Computed values

formula  symmetry  theory  remark  theoretical energy band gap [eV]  experiment
strontium yttrium oxide  Cmcm  HSE06  -  4.70  SrY2O4 (Pnma): band gap 6.1 eV (vacuum-ultraviolet reflectance)
Y3O3(BO3)  R3c  HSE06  -  4.68  -
Cs6AlSb3  P2_1/m  HSE06  -  1.25  -
lead selenide  I4_1/a  PBE  -  1.05  PbSe (halite, Fm-3m): band gap 0.27 eV
orthorhombic SiS2  Ibam  HSE06+D3  -  3.75  -
HoAgSe2  P2/m  HSE06  4f levels left out  2.38  -
rubidium tetrafluoroborate  P4/n  HSE06  -  10.37  -
Ba2InTaO6  Fm-3m  r2SCANh  -  5.70  -